First-principles data

Compound, Symmetry, Case, experiment, Theory, Remark, Result
PtCuRu₂O₈, "Immm, no. 71", under biaxial strain of -1.5% in the (100) plane, -, DFT (r2SCAN), -, volume per atom 10.2 Å^3/atom
ZnLu₂La, "P4mm, no. 99", -, -, DFT (PBEsol), -, ΔHf -0.11 eV atom⁻¹
InAuNi₂, "P4/mmm, no. 123", constrained to the Pd₂AuIn lattice, -, optPBE-vdW, -, lowest zone-centre optic mode frequency (negative when imaginary) 49.53 cm-1
Co₃WTi₄, "P4/mmm, no. 123", -, -, HSE12, -, lowest zone-centre optic mode frequency (negative when imaginary) 82.43 cm-1
Ga₆AuLa, "P4/mmm, no. 123", -, -, PET-OMAD-S (machine-learned potential), -, C44 32.58 GPa; Hill-averaged Poisson ratio 0.401; aggregate compressional wave velocity VP 3.406 km s⁻¹; S-wave velocity of the polycrystalline material 1.387 km s⁻¹; elastic-constant Debye temperature TD 174.1 K
ordered Sc₀.₂₅In₀.₅Al₀.₂₅N, "Cmmm, no. 65", -, -, DFT (PBEsol), -, volume per atom 11.3 Å^3/atom
stannite ZnCu₂GeS₄, -, under biaxial strain of -0.5% in the (001) plane, "unstrained ZnCu2GeS4 (stannite, I-42m): band gap 2.25 eV (300 K, direct)", hybrid DFT (HSE06), -, theoretical direct band gap 1.729 eV; energy relative to the unstrained structure 0.296 meV/atom; mean in-plane stress σ∥ (positive = tensile) -0.511 GPa
InS, C2/m, -, "InS (β, orthorhombic, Pnnm): band gap 2.07 eV (indirect)", GW (G₀W₀@r2SCAN), -, theoretical E_gap 1.80 eV
BiInTi₆, "Pm3̄, no. 200", -, -, N12, -, mean density of states in a window of roughly ±0.2 eV centred on EF 1.617 states/eV per atom
YLaCa₂, "P4mm, no. 99", -, -, WC, -, volume per atom 36.1 Å^3/atom
Ru₂HfB₂, "I4/mmm, no. 139", under an applied pressure of 8 GPa, -, hybrid DFT (HSE06), -, theoretical E_gap 0.00 eV
Heusler ScNi2Sn, Fm-3m, -, volume 15.10 Å³/atom (diffraction), optB86b-vdW, -, volume per atom 15.0 Å^3/atom
ZnCd5S4Te2, P1, -, -, hybrid DFT (HSE06), -, theoretical E_gap 1.42 eV
Rb2LiIrBr6, P-3m1, -, -, DFT-LDA, -, ΔHf -1.44 eV atom⁻¹
wurtzite CdS, "P6₃mc, no. 186", -, "electronic permittivity 5.26, refractive index 2.506 (wurtzite, at 589 nm, 293 K)", AM05, doubtful, mean clamped-ion dielectric constant 6.087; zero-frequency electronic refractive index (directional average) 2.467
1T-PtS₂, "P3̄m1, no. 164", under biaxial strain of +1.5% in the (101̄0) plane, "PtS2 (P-3m1): highest zone-centre phonon 343 cm⁻¹ (film, Raman)", SevenNet-l3i5+D3(BJ) (machine-learned potential), without LO-TO splitting, highest phonon wavenumber at q = 0 (without LO–TO splitting) 297 cm-1